Computed values

1. Ga2SiS (No. 122): r2SCAN+rVV10 volume 21.3 A^3/atom
2. Fe2MnB4 (No. 71): r2SCAN+rVV10 crystal density 6.32 g cm⁻³, formation energy ΔE_cp relative to the most competing phases 31 meV/atom, atomization energy per atom 5.79 eV/atom, N(E_F) 0.26 per eV per atom
3. Al2TeSe2 (No. 9): r²SCAN modulus of elasticity in shear 20 GPa, E 49 GPa
4. Bi2Pb2Po2S3 (No. 164): r2SCAN+rVV10 crystal density 8.27 g cm⁻³, formation energy ΔE_cp relative to the most competing phases 1 meV/atom, atomization energy per atom 3.25 eV/atom
5. TlNi6Pr12 (321) surface (No. 204), no spin: r²SCAN (remark: perhaps lowered by a distortion) specific surface energy 0.96 J m⁻²
6. Cr3B4 (No. 71): GGA-PBEsol modulus of elasticity in shear 224 GPa, E 544 GPa
7. DyTlS2 (0001) surface (No. 166): r2SCAN+rVV10 (remark: may be polar) specific surface energy 0.94 J m⁻²
8. Mo2MgO4 (No. 227): r2SCAN+U formation energy per atom -2.25 eV/atom
9. HgRhLa (No. 63): r²SCAN volume 23.5 A^3/atom
10. Ga2Co5Mn (No. 139): r2SCAN with spin-orbit coupling in second variation r2SCAN orbital moment on the atom with the largest magnetic moment 0.012 μ_B
11. cubic BAs (F-43m), (311) surface: GGA-PBEsol (remark: may be polar) specific surface energy 1.67 J m⁻²
12. LuAP (AlLuO3), (120) surface: r²SCAN specific surface energy 1.91 J m⁻²
13. Ti8N5 (No. 166): r²SCAN formation energy per atom -1.60 eV/atom
14. Ni9ZnO10 (No. 2): HSE (remark: without LO-TO splitting) highest optical phonon frequency at Γ 555 cm⁻¹
15. Mg2SiO4 (Cmc21): diffusion Monte Carlo on cohesion (with LDA's fixed nodes) E_coh (DMC) 5.62 eV/atom
16. alpha-CdP2: DD-RSH-CAM with spin-orbit coupling calculated E_g 2.16 eV [experiment: CdP2 (P43212): band gap = 2.02 eV (single crystal, 293 K)]
17. ReNa5O6 (No. 12): the RPA on the volume (on PBEsol's orbitals) RPA equilibrium volume 11.91 A^3/atom [experiment: volume = 10.83 Å³/atom (diffraction)]
18. gurimite (V2Ba3O8), (01-15) surface: r2SCAN+rVV10 specific surface energy 0.80 J m⁻²
19. Hf3GeN (No. 63): the RPA on formation and cohesion (on r2SCAN's orbitals) RPA atomization energy per atom 6.65 eV/atom, E_f (RPA) -1.119 eV/atom
20. PdSe (100) surface (No. 135): r²SCAN ionization energy 5.60 eV
21. Ti3ScN4 (No. 166): r²SCAN formation energy per atom -2.00 eV/atom
22. Ge2V2O7 (No. 15): r2SCAN+DMFT at 600 K DMFT magnetic-ion character of the band-edge states (lesser of the two edge values, 0 if there is no gap or a broad band defines it) 84 %
23. AuCsTe (No. 51): HSE06+D3 volume 37.1 A^3/atom [experiment: volume = 39.55 Å³/atom (diffraction)]
24. ordered Ba0.75Sr0.25O (No. 221): HSE calculated minimum direct energy gap 3.46 eV, calculated fundamental gap including spin–orbit effects 3.36 eV